DFT-PBEsol predicts that Zr4CN3 [Pm-3m] has a mean atomic volume of 12.0 Å³ per atom.

DFT (LDA) predicts that Lu2SiGe [Pmn21] has a mean atomic volume of 19.5 Å³ per atom.

PET-OMat-S (machine-learned potential) gives intermetallic Ti₂Zr₃Al [R32] a mean atomic volume of 20.1 Å³ per atom.

vdW-DF2 gives cubic barium stannate (+1% uniaxial strain along [111]) a mean atomic volume of 16.0 Å³ per atom. As measured, unstrained BaSnO3 (Pm-3m) has a volume of 13.87 Å³/atom (diffraction).

EAM (force field) predicts that PtAgCu2 [P2/m] (+2% biaxial strain in the (001) plane) has a mean atomic volume of 14.0 Å³ per atom.

DFT-PBE predicts that HfSiO4 [Cmmm] (+1.2% biaxial strain in the (100) plane) has a mean atomic volume of 10.5 Å³ per atom. Experiment gives unstrained HfSiO4 (I41/amd) a volume of 10.73 Å³/atom (diffraction).

WC gives altaite (lead telluride) a mean atomic volume of 33.3 Å³ per atom. Measurements on PbTe (Fm-3m) find a volume of 33.60 Å³/atom (diffraction).

PET-MAD-S 1.6 (machine-learned potential) predicts that tetragonal BaO2 [I4/mmm] has a mean atomic volume of 16.5 Å³ per atom. When BaO2 (I4/mmm) is measured, the volume is 16.52 Å³/atom (diffraction).